r²SCAN run on Li2HfO3 (space group C2/c) finished: band gap pressure coefficient = -16.8 meV/GPa, computed volume deformation potential of the band gap aV = 1.66 eV, computed volume deformation potential of the minimum direct band gap = 0.62 eV, incompressibility K = 98.9 GPa
r²SCAN run on mercury beryllium sulfide (HgBeS2) (space group P-4m2) finished: band gap pressure coefficient = 28.5 meV/GPa, computed volume deformation potential of the band gap aV = -2.13 eV, computed volume deformation potential of the minimum direct band gap = -2.13 eV, incompressibility K = 74.9 GPa
r²SCAN run on cobalt aluminum chromium sulfide (CoAlCr4S8) (space group F-43m) finished: band gap pressure coefficient = 5.4 meV/GPa, computed volume deformation potential of the band gap aV = -0.52 eV, computed volume deformation potential of the minimum direct band gap = 0.96 eV, d ln μ/d ln V of the magnetic moment μ = 0.47, incompressibility K = 96.7 GPa
r²SCAN run on high-BaSi2O5 finished: band gap pressure coefficient = 67.5 meV/GPa, computed volume deformation potential of the band gap aV = -3.74 eV, computed volume deformation potential of the minimum direct band gap = -3.74 eV, incompressibility K = 55.4 GPa
r²SCAN run on Ba2InAlO5 (space group P63/mmc) finished: band gap pressure coefficient = -4.5 meV/GPa, computed volume deformation potential of the band gap aV = 0.49 eV, computed volume deformation potential of the minimum direct band gap = 0.49 eV, incompressibility K = 108 GPa
r²SCAN run on calcium silver fluoride (CaAgF3) (space group Cmmm) finished: band gap pressure coefficient = 28.5 meV/GPa, computed volume deformation potential of the band gap aV = -1.53 eV, computed volume deformation potential of the minimum direct band gap = -0.48 eV, incompressibility K = 53.8 GPa
r2SCAN+rVV10 run on tantalum chloride (TaCl4) (space group C2/m) finished: band gap pressure coefficient = -46.2 meV/GPa, computed volume deformation potential of the band gap aV = 0.77 eV, computed volume deformation potential of the minimum direct band gap = 0.51 eV, incompressibility K = 16.7 GPa
r²SCAN run on potassium magnesium hydride (K3Mg2H7) (space group I4/mmm) finished: band gap pressure coefficient = 93.3 meV/GPa, computed volume deformation potential of the band gap aV = -2.64 eV, computed volume deformation potential of the minimum direct band gap = -1.31 eV, incompressibility K = 28.3 GPa
r²SCAN run on antiperovskite Mg3BiN finished: band gap pressure coefficient = 30.3 meV/GPa, computed volume deformation potential of the band gap aV = -2.45 eV, incompressibility K = 80.8 GPa
r2SCAN+U run on barium holmium iron oxide (BaHoFe2O5) (space group Pmma) (remark: 4f levels left out; 4f moments left out) finished: band gap pressure coefficient = -19.1 meV/GPa, computed volume deformation potential of the band gap aV = 2.65 eV, computed volume deformation potential of the minimum direct band gap = 2.75 eV, d ln μ/d ln V of the magnetic moment μ = 0.17, incompressibility K = 139 GPa
r²SCAN run on indium aluminum oxide (In2Al4O9) (space group P-3c1) finished: band gap pressure coefficient = 35.1 meV/GPa, computed volume deformation potential of the band gap aV = -7.83 eV, computed volume deformation potential of the minimum direct band gap = -7.87 eV, incompressibility K = 223 GPa
r2SCAN+rVV10 run on manganese gallium selenide (MnGa2Se4) (space group P-42m) finished: band gap pressure coefficient = 35.7 meV/GPa, computed volume deformation potential of the band gap aV = -1.63 eV, computed volume deformation potential of the minimum direct band gap = -2.00 eV, d ln μ/d ln V of the magnetic moment μ = 0.07, incompressibility K = 45.6 GPa [measured: MnGa2Se4 (low-pressure tetragonal phase, I-4): bulk modulus = 44 GPa (high-pressure X-ray diffraction)]